Calculations on Hf2Ti2Al3 (P6/mmm) (-1.5% uniaxial strain along [1-100]) with AM05 yield a calculated bandgap of 0.0 eV.

Calculations on orthorhombic Ni₃Mo (Pmmm) with r²SCAN yield an average DOS within approximately ±0.2 eV of the Fermi level of 0.994 states/eV per atom, an avg. Fermi velocity vF of 2.976 10⁵ m/s, a polycrystalline shear modulus in the Voigt-Reuss-Hill approximation of 94.34 GPa, an isotropic Young's modulus in the Voigt–Reuss–Hill (VRH) scheme of 250.7 GPa, a ΔE (vs. Pmmn phase) of 94.74 meV/atom and a Poisson's ratio (Hill) of 0.329.

Calculations on tetragonal calcium titanium oxide (uniaxial strain ∥ [110]: -0.75%) with SOGGA11 (remark: doubtful) yield a harmonic average of the effective mass of holes over crystal directions of 1.961 m_0.

With HSE06+D3(BJ), we obtain for trigonal Sn₃V₂Se₁₀ (P3̄m1) a largest on-site spin moment of 1.360 μB.

With MACE-MPA-0 (machine-learned potential), we obtain for monoclinic In₅BP₄Sb₂ (Cm) a minimum optical phonon frequency ω_min at the Γ point (imaginary modes negative) of -114.5 1/cm.

Calculations on zinc blende aluminium nitride (+3% [110]/[001] shear strain) with r²SCAN+D3(BJ) yield a calculated bandgap of 3.8 eV. Measurements on unstrained AlN (zinc blende, F-43m) find a band gap of 5.34 eV (indirect).

With HSE, we obtain for triclinic Ga₃ZnAsTe₄ (P1) a calculated bandgap of 1.5 eV.

With r²SCAN+D3(BJ), we obtain for SeO2 (P42/mbc) (at 4.5 GPa) an average volume per atom of 13 Å3/atom. As measured, SeO2 (P42/mbc) at ambient pressure has a volume of 14.58 Å³/atom (139 K, diffraction).

With MACE-MPA-0 (machine-learned potential), we obtain for Ge5Si7C4 (Pm) a bulk modulus B of 120 GPa.

Calculations on rock salt hafnium monocarbide (Fm3̄m) with GGA-PBEsol yield a crystal density of 12.86 g/cm3, an average nearest-neighbor distance ⟨dNN⟩ of 2.308 angstrom, a unit-cell edge length a of 4.617 angstrom and an average Hf-site bond length (6 nearest neighbors) of 2.308 angstrom. When it is measured, the density is 12.7 g/cm³ (cubic) and a = 4.64 Å.

Calculations on rhombohedral ZnBa₃O₄ (R3̄c) with PBEsol+D3(BJ) (remark: doubtful: it includes the strain energy of another functional's geometry) yield a heat of formation of -2.4 eV per atom.

With GGA-PBEsol, we obtain for tetragonal Ir₂Ru₄Nb₃Hf₃ (P4/mmm) (remark: doubtful: the cell is unstable against strain in DFT) an elastic stiffness constant C11 of 332.4 GPa, an elastic stiffness constant C12 of 195.4 GPa, an elastic stiffness constant C13 of 177.8 GPa, an elastic stiffness constant C33 of 354.0 GPa and an elastic stiffness constant C44 of 74.57 GPa.

Calculations on monoclinic ordered Zn₀.₅Cd₀.₅Se₂ (P2₁/c) (+6.75% [001]/[010] shear strain) with GGA-PBEsol yield a harmonic average of the effective mass of holes over crystal directions of 0.360 m_0, an energy relative to the unstrained structure of 8.815 meV/atom and a σ_shear of 1.891 GPa.

With SevenNet-l3i5 (machine-learned potential), we obtain for tetragonal AlBa₃O₄F (I4/mcm) a bulk modulus B of 76 GPa.

Calculations on orthorhombic AlCu₂Co₂Rh (Imm2) with HSE yield a magnetic moment per atom of 0.8 μB/atom.

Calculations on cubic SnOsTaLi (F4̄3m) with r²SCAN yield a harmonic average of the effective mass of holes over crystal directions of 0.491 m_0, a polycrystalline shear modulus in the Voigt-Reuss-Hill approximation of 87.18 GPa, an isotropic Young's modulus in the Voigt–Reuss–Hill (VRH) scheme of 226.3 GPa, an elastic stiffness constant C11 of 265.7 GPa and an elastic stiffness constant C12 of 146.9 GPa.

With r²SCAN, we obtain for monoclinic CaSrTeO₅ (Cm) a minimum optical phonon frequency ω_min at the Γ point (imaginary modes negative) of 112.8 1/cm.

Calculations on α-tungsten monocarbide (+1.5% (112̄0) biaxial strain) with r²SCAN+SOC yield an average volume per atom of 11 Å3/atom. Measurements on unstrained WC (P-6m2) find a volume of 10.32 Å³/atom (diffraction).

Calculations on orthorhombic Ga₂BaSe₄ (Cccm) with DD-r²SCANH yield a calculated bandgap of 3.2 eV.

With HSE, we obtain for monoclinic Cd₄Pb₂Se₃Te₃ (Cm) (remark: doubtful: it includes the strain energy of another functional's geometry) a heat of formation of -0.5 eV per atom.

Calculations on InGaAlAs3 (P3m1) with GFN1-xTB (tight binding) yield an average volume per atom of 24 Å3/atom.

Calculations on Ti3Co3Ge2Si (P-62m) (-2% uniaxial strain along [11-20]) with GGA-PBEsol yield an average volume per atom of 13 Å3/atom.

With GGA-PBEsol, we obtain for cubic Al₆Ba₄O₁₂S (I4̄3m) an electron effective mass of 0.42 m_0.

Calculations on LaCuPb (P63mc) (+1.5% biaxial strain in the (10-10) plane, other dimensions held) with GGA-PBEsol yield an average DOS within approximately ±0.2 eV of the Fermi level of 0.204 states/eV per atom, an energy relative to the unstrained structure of 5.114 meV/atom and a ⟨σ∥⟩ (tension positive) of 2.147 GPa.